compound  space group  case  functional  remark  result  lab value
CsKH2S2  Pm  -1% biaxial strain in the (100) plane  PET-OMat-S (machine-learned potential)  -  volume per atom 28.7 Å³ per atom  -
LaLuCu$_2$O$_2$Se$_2$  P4mm, #99  under biaxial strain of +2% in the (100) plane  MACE-MPA-0 (machine-learned potential)  -  volume per atom 18.1 Å³ per atom  -
PtSnO  P3m1, #156  -  LDA  -  volume per atom 15.4 Å³ per atom  -
Ba2NaIn  Fm-3m  -  SCAN+rVV10  -  ΔH$_f$ -0.31 eV per atom  -
HfV$_5$  Cmmm, #65  at the lattice parameters of NbV$_5$  HSE06  -  calculated electronic band gap 0.00 eV  -
BaCaAu2Bi2  P-3m1  -  HSE06  without LO-TO splitting  maximum zone-center phonon frequency (no LO-TO splitting) 176 1/cm  -
Sc$_6$NiRu$_2$Ir$_3$  C2/m, #12  uniaxial ε_[010] = +3%, ε$_⊥$ = 0  r²SCAN  -  mean NN distance 2.788 Å; shortest Ir nearest-neighbour distance 2.787 Å; first-shell Ir bond distance (max.) 2.799 Å  -
InGa$_4$AlN$_6$  P3m1, #156  -  PBEsol  without LO-TO splitting  maximum zone-center phonon frequency (no LO-TO splitting) 760 1/cm  -
Zr$_2$N$_2$Se  P6$_3$/mmc, #194  external pressure of 12 GPa  HISS  -  min. optical phonon freq. at Γ (imag. as negative) 88.01 1/cm  -
eta-AuSn$_4$  Ccce, #68  -  PET-OMat-S (machine-learned potential)  -  volume per atom 26.4 Å³ per atom  AuSn4 (Aea2): volume 24.84 Å³/atom (diffraction)
NbSe2  R-3m  -  r2SCAN+D3(BJ)  -  volume per atom 22.4 Å³ per atom  NbSe2 (P-6m2): volume 21.56 Å³/atom (diffraction)
Rb2TlI3  Immm  +0.75% biaxial strain in the (001) plane  r²SCAN  without LO-TO splitting  maximum zone-center phonon frequency (no LO-TO splitting) 83 1/cm  -
TiPtAl  P6$_3$/mmc, #194  +2.4% uniaxial deformation along [11-20]  PET-MAD-S 1.6 (machine-learned potential)  -  energy difference ΔE with respect to the unstrained lattice 4.903 meV per atom; uniaxial normal stress (compression negative) 4.156 GPa  -
BaCa  Cmmm, #65  at the lattice parameters of BaSr  MACE-MPA-0 (machine-learned potential)  without LO-TO splitting  maximum zone-center phonon frequency (no LO-TO splitting) 96 1/cm  -
HfZrNb$_2$Si$_2$  I4mm, #107  -  r²SCAN  without LO-TO splitting  maximum zone-center phonon frequency (no LO-TO splitting) 360 1/cm  -
zinc monoxide  R3m, #160  -  r²SCAN  without LO-TO splitting  maximum zone-center phonon frequency (no LO-TO splitting) 553 1/cm  ZnO (P63mc): highest zone-centre phonon 552 cm⁻¹ (the silent B1 mode, at 10 K, by inelastic neutron scattering, on a single crystal)
TiN$_2$O$_6$F$_2$  P-3, #147  -  rVV10  -  min. optical phonon freq. at Γ (imag. as negative) 119.9 1/cm  -
VS2  Pa-3  -  r²SCAN  -  magnetic moment per atom 1.00 Bohr magnetons per atom  -
AlB2-type niobium diboride  -  under biaxial strain of +1.6% in the (10-10) plane  r²SCAN  without LO-TO splitting  maximum zone-center phonon frequency (no LO-TO splitting) 805 1/cm  -
CoPdAg2In  P3m1  +0.8% biaxial strain in the (0001) plane  TASK  -  density of states within about 0.2 eV of the Fermi energy 0.488 states/eV per atom; spin polarisation of the electronic states near the Fermi level -30.83 %; max. atomic spin moment m$_s$ 2.203 μ_B  -
Fe$_8$CoNi$_3$  C2/m, #12  -  PBEsol  -  volume per atom 11.1 Å³ per atom  -
Sc$_2$AlN$_3$  Immm, #71  -1% uniaxial deformation along [001]  LDA  -  calculated electronic band gap 0.37 eV  -
HfW$_2$SiC$_4$  P3m1, #156  -  WC  -  calculated electronic band gap 0.00 eV  -
ScTeSe  Cm, #8  -  PBEsol  -  density of states within about 0.2 eV of the Fermi energy 0.353 states/eV per atom; shear modulus (VRH average) 30.57 GPa; Young's modulus (Voigt–Reuss–Hill average) 78.85 GPa; Poisson's ratio (Voigt–Reuss–Hill average) 0.290; longitudinal acoustic velocity (polycrystalline average) 4.152 km/s; isotropic aggregate V$_S$ 2.259 km/s  -